Crystal; Space group; Case; Functional; Remark; ω_max(Γ) [cm^-1]; experiment
TaCoRh; #12; under biaxial strain of -1.5% in the (001) plane; DFT (PBEsol); without LO-TO splitting; 253; -
InAl5As4Sb2; #156; -; DFT (r2SCAN); without LO-TO splitting; 364; -
Y3InN; Pm-3m; +2.25% biaxial strain in the (001) plane; BEEF-vdW; without LO-TO splitting; 407; -
WPt2; #139; -; MACE-MPA-0 (machine-learned potential); without LO-TO splitting; 154; -
Sn2OH2; C2/m; -; r2SCAN+rVV10; without LO-TO splitting; 1313; -
WAl3; Pm-3m; -; vdW-DF3-opt2; without LO-TO splitting; 345; -
In5Ga2Sb5As2; R3m; at 3 GPa; DFT (PBEsol); without LO-TO splitting; 225; -
BaCaHg2Al2; #164; -; DFT (PBEsol); without LO-TO splitting; 256; -
famatinite Cu3SbS4; I-42m; +2.4% biaxial strain in the (100) plane; PET-MAD-S 1.6 (machine-learned potential); without LO-TO splitting; 309; Cu3SbS4 (I-42m): highest zone-centre phonon 344 cm⁻¹ (film, Raman)
Cd2SeTe; #122; -; hybrid DFT (HSE06); without LO-TO splitting; 176; -
Cu2ZnSiSSe3; #8; -; PET-OMat-S+D3(BJ) (machine-learned potential); without LO-TO splitting; 455; -
Sc3Ti3Ru2Al4; #139; -; PET-MAD-S 1.6 (machine-learned potential); without LO-TO splitting; 341; -
Li3Lu2ScS6; P-31m; -; DFT (r2SCAN); without LO-TO splitting; 379; -
VCuPd2; #119; -; MACE-MPA-0 (machine-learned potential); without LO-TO splitting; 208; -
AgCa2Br5; #15; -; DFT (r2SCAN); without LO-TO splitting; 202; -
Ca4Nb2O9; #176; -; SevenNet-l3i5+D3(BJ) (machine-learned potential); without LO-TO splitting; 795; -
HgZnS2; #26; -; PET-OMat-S (machine-learned potential); without LO-TO splitting; 305; -
Zr2V2CN; P2/m; -; SevenNet-0 (machine-learned potential); without LO-TO splitting; 553; -
Nb5Mo3; #123; under biaxial strain of +1% in the (100) plane; DFT (r2SCAN); without LO-TO splitting; 245; -
MgY2O4; Imma; -; PET-OMAD-S (machine-learned potential); without LO-TO splitting; 647; -
Ce2N2S; #164; -; PET-OMat-S (machine-learned potential); without LO-TO splitting; 462; -
Li3ReO4; #121; -; DFT (PBEsol); without LO-TO splitting; 838; -
Sr2LuWO6; #12; strained +6.75% in shear between [100] and [010]; DFT (PBEsol); without LO-TO splitting; 797; -
tetragonal BaO2; I4/mmm; -; DFT (r2SCAN); without LO-TO splitting; 911; highest zone-centre phonon 843 cm⁻¹ (powder, Raman)